First-principles data

Formula; Symmetry; System; Functional; Remark; Result; experiment
Sc2GaP; Cmcm; +1% biaxial strain in the (001) plane; r2SCAN+D3(BJ); -; volume 19.3 Å³ per atom; -
cadmium hafnate; R3̄; -; HSE; -; calculated smallest direct gap 4.750 eV; -
lutetium orthotantalate; Cmcm; with the lattice vectors of LuVO₄; GGA-PBEsol; -; "lowest optical phonon frequency at Γ (imaginary shown as negative) 50.35 1/cm; ε∞ (isotropic average) 3.859; isotropically averaged refractive index n(λ → ∞) 1.964"; unstrained LuTaO4 (M'-type fergusonite, P2/a, P2/c): electronic permittivity 4.18 (ceramic, 300 K, infrared reflectivity fit)
Ag₂ZnPbTe₄; I4̄2m; -; DFT-LDA; -; DOS near EF (about ±0.2 eV) 0.386 states/eV per atom; -
BaSrGa₄O₈; P3̄1m; -; DFT-LDA; -; volume 14.0 Å³ per atom; -
AsNbO4; Cmc21; -; EV93; doubtful; mh* (harmonic average over directions) 2.245 m_e; -
BaSr₃O₄; Pm3̄m; (001) biaxial strain, ε = -2%; HISS; -; calculated E_gap 4.34 eV; -
VPd₂; Immm; uniaxial strain ε = -2.4% along [001]; HSE12s; -; calculated E_gap 0.00 eV; -
Nb₂IrAl₃; P6₃/mmc; -; PBEsol+DMFT; -; "largest lasting magnetic moment of any d shell in the paramagnetic regime 0.086 μB; instantaneous d-shell moment (maximum over sites) 1.746 μB; m*/m_band 1.079"; -
KTlS₃; Cmc2₁; +3.38% [001]/[010] shear strain; r²SCAN; without LO-TO splitting; highest Γ-point phonon frequency 460 1/cm; -
In₅PAs₃Sb; R3m; -; r²SCAN; without LO-TO splitting; highest Γ-point phonon frequency 309 1/cm; -
Pb₃Sn₃Se₂Te₄; C2/m; -; r²SCAN; -; mh* (harmonic average over directions) 0.082 m_e; -